| Compound | Symmetry | Case | Functional | Volume per atom [Å³ per atom] | experiment |
|---|---|---|---|---|---|
| TiTa₂Mo | Immm | - | rMS-RPBEl | 17 | - |
| ZnCuAl₄O₈ | F4̄3m | at a pressure of 8 GPa | PBEsol | 9 | - |
| AgNa₄Cl₅ | Immm | - | PET-OMAD-S+D3(BJ) (machine-learned potential) | 20 | - |
| ZnSiN2 | P-6m2 | - | r2SCAN+D3(BJ) | 11 | - |
| ordered TiGe₀.₄Si₀.₆ | P2/m | at a pressure of 4.5 GPa | r2SCAN | 14 | - |
| Cu3Al5 | Pmmm | - | EAM (force field) | 15 | - |
| B2 MgO | - | at a pressure of 12 GPa | optB88-vdW | 9 | MgO (Fm-3m) at ambient pressure: volume 9.35 Å³/atom (300 K, diffraction) |
| Sn₄Ge₂Se₃Te₃ | P2/m | at a pressure of 2 GPa | PET-OMat-S (machine-learned potential) | 27 | - |